DFT (r2SCAN) run on cubic perovskite NbEuO₃ finished: average volume per atom = 13.1 A^3/atom [lab value: NbEuO3 (Imma): volume 12.99 Å³/atom (300 K, diffraction)]